DFT results

Within HSE06, Bi2 Na5 Rb1 [#156] is found to have a calculated direct gap Eg^dir of 0.12 eV and a calculated band gap with SOC of 0.00 eV.
Within PBE, B1 K3 P2 [#15] is found to have a volume of 29.7 Å3/atom. In experiments on B1 K3 P2 (C2/c), the volume is 29.20 Å³/atom (diffraction).
Within r²SCAN+rVV10, MgNiBr4 [R-3m] (remark: the magnetic order is undecided) is found to have a total magnetic moment per atom of 0.33 μB/atom.
Within r²SCAN+U, F3 Ti1 [#88] is found to have a total magnetic moment per atom of 0.25 μB/atom.
Eu2 Mo1 O6 [#121] was studied in r²SCAN, where its formation energy equals -2.73 eV/atom.
Ag1 Cd1 Se2 Tl1 [#14] was studied in HSE06, where its calculated direct gap Eg^dir equals 1.07 eV.
Cu1 F6 K2 Mn1 [#65] was studied in r²SCAN+U, where its ρ_calc equals 3.73 g cm⁻³ and its E_compound − E_competing phases equals 13 meV/atom.
As1 Pt1 Y1 [#194] (no spin) was studied in r²SCAN, where its rigidity modulus equals 49 GPa and its elastic modulus equals 130 GPa.